Simulation summary

formula & space group & system & functional & remark & result & observed \\
\hline
MgRuGa & Pmmm & +2.4% biaxial strain in the (100) plane & vdW-DF-C09 & - & volume 18.7 Å³ per atom & - \\
FeAlF5 & Immm & - & PBEsol & - & computed band gap 0.41 eV & - \\
ordered In$_{0.2}$Al$_{0.8}$N & #44 & - & r²SCAN & - & computed smallest direct gap 2.706 eV & In0.2Al0.8N (alloy, P63mc): band gap 4.24 eV (film, along c, 300 K, spectroscopic ellipsometry) \\
TaNbCo4Al6 & I4/mmm & on the lattice of TaNbRh4Al6 & r²SCAN & - & computed band gap 0.00 eV & - \\
TiNbGa$_{6}$ & #123 & constrained to the TiNbAl$_{6}$ lattice & r2SCAN+rVV10 & - & computed band gap 0.00 eV & - \\
Ca$_{4}$PdPtAu$_{2}$P$_{4}$ & #44 & - & HSEsol & doubtful & density of states within about 0.4 eV of the Fermi level 0.178 states/eV per atom & - \\
Zr2AgAl & I4/mmm & - & HSE12s & - & density of states within about 0.2 eV of the Fermi level 0.702 states/eV per atom; mean Fermi velocity 4.440 10⁵ m/s & - \\
KNa$_{2}$PO$_{4}$ & #121 & constrained to the KNa$_{2}$AsO$_{4}$ lattice & HSE06 & - & computed smallest direct gap 5.771 eV & - \\